Simulation summary

| Compound | Space group | System | Method | Remark | Calculated direct gap E_g,dir [eV] | lab value |
|---|---|---|---|---|---|---|
| zinc-blende GaN | F-43m, No. 216 | - | revTPSS | - | 1.533 | band gap 3.3 eV (zincblende, direct) |
| CsCaBr2I | Pmma, No. 51 | - | HSE06@PBE | - | 4.736 | - |
| Hf2ZrGeSi2N8 | C2, No. 5 | +2% [010] uniaxial strain | PBEsol | - | 1.806 | - |
| yttrium tantalum niobium oxide Y2TaNbO8 | C2, No. 5 | - | mBJ | - | 4.655 | - |
| lanthanum titanium oxide La2Ti2O7 | Fd-3m, No. 227 | cell parameters taken from La2Zr2O7 | LAK | - | 3.211 | unstrained La2Ti2O7 (P21): optical gap 4.0 eV |
| CO2 | P3221 | at 4 GPa | PBEsol | - | 6.367 | - |
| zinc-blende Si0.5Ge0.5 | - | -2.25% (001) biaxial strain, out-of-plane dimension fixed | GFN1-xTB (tight binding) | - | 1.823 | - |
| tetradymite-type Bi2SeTe2 | - | - | rev-vdW-DF2 | doubtful: the gap is so narrow that the bands may be crossed or inverted | 0.098 | band gap 0.3 eV (n-type) |
| indium gallium nitride InGa2N3 | P3m1, No. 156 | - | GW (G0W0@PBE) | - | 1.163 | - |
| indium gallium aluminum nitride InGa2Al3N6 | P3m1, No. 156 | - | PBE0@PBE | - | 3.041 | - |
| BAl3As4 | Amm2, No. 38 | (100) plane strained biaxially by -1.5% | PBE | - | 0.456 | - |
| ordered InTe0.5Se0.5 | - | atomically thin sheet | PBE0@PBE | - | 2.437 | - |
| yttrium indium aluminum nitride YInAl2N4 | Pmmm, No. 47 | at 7.5 gigapascals | WC | - | 1.411 | - |
| In2AsP | P3m1 | +2% biaxial strain in the (0001) plane | B3PW91 | - | 0.890 | - |
| HfZr3O8 | P-4m2 | - | HSE06@PBE | - | 6.187 | - |
| thallium lead iodide TlPbI3 | Pm-3m, No. 221 | - | GW (G0W0@PBE) | - | 1.794 | TlPbI3 (Cmcm): band gap 2.25 eV (single crystal) |
| BiSbTe3 | - | sheet | HSE06@PBE | - | 1.441 | - |
| C | R-3, No. 148 | - | GFN1-xTB (tight binding) | - | 4.626 | C (diamond, Fd-3m): smallest direct gap 7.4 eV (single crystal, 300 K, type IIa, optical) |
| cubic perovskite PbHfO3 | - | relaxed at 4 GPa from Pm-3m | WC | - | 2.394 | PbHfO3 (perovskite, Pbam) at ambient pressure: band gap 3.4 eV (optical measurement) |
| ordered Sn0.75Ge0.25O | P21, No. 4 | (010) plane strained biaxially by -2% | r2SCAN | - | 1.637 | - |
| NaI | Fm-3m | - | LDA | - | 3.861 | band gap 5.9 eV (300 K, Tl-activated scintillator) |
| Cs2AuCuO2 | C2/m | - | B3LYP | - | 2.701 | - |
| Na3Cl2Br | P-6m2, No. 187 | +3% (0001) biaxial strain, out-of-plane dimension fixed | HSE06+D3(BJ) | - | 5.168 | - |
| Cd4SSe3 | Cm | - | HSE06@PBE | - | 1.536 | - |